Simulation summary

lanthanum aluminum boride (La<sub>3</sub>Al<sub>4</sub>B<sub>12</sub>) in I4/mmm, tetragonal by DFT (PBE) => volume 13.0 Å³ per atom
potassium copper telluride (KCu<sub>3</sub>Te<sub>2</sub>) in C2/m, monoclinic by r2SCAN meta-GGA => volume 23.6 Å³ per atom; vs measured: volume 23.66 Å³/atom (diffraction)
sodium uranium fluoride (Na<sub>2</sub>U<sub>3</sub>F<sub>12</sub>) in P3, trigonal by DFT (PBEsol) => volume 14.0 Å³ per atom
Na<sub>2</sub>CuAu<sub>3</sub> intermetallic in R-3m, rhombohedral by r2SCAN meta-GGA => volume 18.6 Å³ per atom
TlRu(SO4)2 in R-3 by r2SCAN meta-GGA => volume 13.9 Å³ per atom
tungsten beryllium silicide (W<sub>2</sub>Be<sub>2</sub>Si) in I4/mmm, tetragonal by r2SCAN meta-GGA => volume 12.7 Å³ per atom
rubidium nickel sulfide (Rb<sub>2</sub>Ni<sub>3</sub>S<sub>4</sub>) in P6<sub>3</sub>/mmc, hexagonal by DFT (PBE) => volume 24.0 Å³ per atom
NaSnN in P63mc by r2SCAN meta-GGA => volume 17.4 Å³ per atom; vs measured: volume 17.44 Å³/atom (220 K, diffraction)